DFT results

At the HSE06@PBE level, wurtzite-derived ZnSiN2(1 0 0) (7.9 Å thick) shows a valence band maximum below the vacuum level of 6.52 eV.
According to DFT (PBEsol), the (100) surface of Pb4SnS4Se (I4mm) (8.5 Å film) has a valence band maximum below the vacuum level of 4.66 eV.
According to PBE+D3, chalcopyrite SnMgAs2(1 1 0) (I-42d, no. 122) (4.3 Å thick) has a valence band maximum below the vacuum level of 5.42 eV.
According to hybrid DFT (HSE06), ordered AlP0.2As0.6Sb0.2(0 1 0) (Imm2, no. 44) (8.2 Å thick) has a valence band maximum below the vacuum level of 5.44 eV.
At the r²SCAN+D3(BJ) level, a two-dimensional crystal of Bi2Te2Se (R3m, no. 160) (layer count 1) (remark: doubtful) shows a valence band maximum below the vacuum level of 6.10 eV.
According to HSE06@PBE, a two-dimensional crystal of MoSSe (Cm, no. 8) (3 ML) (remark: doubtful) has a valence band maximum below the vacuum level of 5.33 eV.
At the DFT (PBE) level, 4H-Ge(0001) (P6_3/mmc, no. 194) (slab thickness 19.7 Å, H-passivated) shows a valence band maximum below the vacuum level of 4.21 eV.
At the DFT (r2SCAN) level, vacancy-ordered double perovskite PtCs2Br6(1 1 0) (3.9 Å thick) shows a valence band maximum below the vacuum level of 6.52 eV.
At the revTPSS level, ZB InP(1 1 0) (12.6 Å thick) shows a valence band maximum below the vacuum level of 5.19 eV. In the lab, the (110) surface of InP (F-43m) shows an ionisation energy of 5.85 eV ((110) face, photoemission).
At the RPBE level, a slab cut parallel to the (001) plane of hafnium oxide (HfO2) (approx. thickness 8 Å, W instead of the outermost Hf) shows a valence band maximum below the vacuum level of 3.66 eV.
At the SCAN level, ordered Mg0.8Zn0.2O(1 0 0) (C2/m, no. 12) (4.3 Å thick) shows a valence band maximum below the vacuum level of 4.52 eV.
According to revPBE, w-BN(10-10) (11.0 Å thick) has a valence band maximum below the vacuum level of 6.27 eV.
According to DFT (PBEsol), the (100) surface of YAgTe2 (P-421m) (13.8 Å film) has a valence band maximum below the vacuum level of 5.35 eV.
According to HSE06@PBE, a two-dimensional crystal of PtZrS2Se2 (Pm, no. 6) (2 ML) (remark: doubtful) has a valence band maximum below the vacuum level of 6.22 eV.
At the DFT (PBE) level, a two-dimensional crystal of cadmium bromide (CdBr2) shows a valence band maximum below the vacuum level of 7.30 eV.
According to WC, the (10-10) surface plane of sodium indium oxide (NaInO2) (R-3m, no. 166) (5.7 Å thick) has a valence band maximum below the vacuum level of 5.76 eV.
At the DFT (PBE) level, tetragonal InAgSe2(1 1 0) (13.1 Å thick) shows a valence band maximum below the vacuum level of 5.54 eV.
According to DFT-LDA, AlBNAs(11-20) (R3m, no. 160) (6.5 Å thick) has a valence band maximum below the vacuum level of 5.12 eV.
According to r²SCAN+rVV10, a two-dimensional crystal of AgP2SbSe6 (C2, no. 5) (2 ML) has a valence band maximum below the vacuum level of 5.56 eV.
At the DFT (r2SCAN) level, ordered Bi2S1.5Te1.5(0 1 0) (Cm, no. 8) (4.2 Å thick) shows a valence band maximum below the vacuum level of 5.01 eV.
At the HSE06@PBE level, the (11-20) surface of GaAl2PAs2 (P3m1) (4.0 Å film) shows a valence band maximum below the vacuum level of 6.02 eV.
At the DFT (PBEsol) level, Li6TeO6(10-11) (R-3, no. 148) (5.0 Å thick) shows a valence band maximum below the vacuum level of 4.73 eV.
According to optB86b-vdW, monoclinic NaN3(1 0 0) (11.8 Å thick) has a valence band maximum below the vacuum level of 5.66 eV.
According to DFT (r2SCAN), a two-dimensional crystal of Ge2Sb2Se5 (P-3m1, no. 164) (2 ML) has a valence band maximum below the vacuum level of 5.01 eV.
At the PW91 level, the (0 0 1) surface plane of lithium aluminum oxide (LiAlO2) (P4_12_12, no. 92) (4.7 Å thick) shows a valence band maximum below the vacuum level of 6.15 eV.
At the DFT-LDA level, the (11-20) surface plane of indium gallium zinc oxide (InGaZnO4) (R3m, no. 160) (6.6 Å thick) shows a valence band maximum below the vacuum level of 6.61 eV.
According to RPBE, the (0 0 1) surface plane of lithium hydride (LiH) (Fm-3m, no. 225) (22.1 Å thick) has a valence band maximum below the vacuum level of 4.10 eV.
At the DFT (PBEsol) level, the (010) surface of Bi2Sb2SeTe5 (Cm) (8.6 Å film) shows a valence band maximum below the vacuum level of 4.67 eV.
According to DFT-LDA, a two-dimensional crystal of gamma-InSe (layer count 1) has a valence band maximum below the vacuum level of 6.11 eV.
At the hybrid DFT (HSE06) level, tetragonal VLaO4(1 0 0) (11.3 Å thick) shows a valence band maximum below the vacuum level of 8.02 eV.
According to PBE+D3, a sheet of ZnSn3O4 (remark: doubtful) has a valence band maximum below the vacuum level of 5.08 eV.
According to DFT (PBEsol), Ga3PAs2(10-10) (P6_3mc, no. 186) (10.2 Å thick) has a valence band maximum below the vacuum level of 4.94 eV.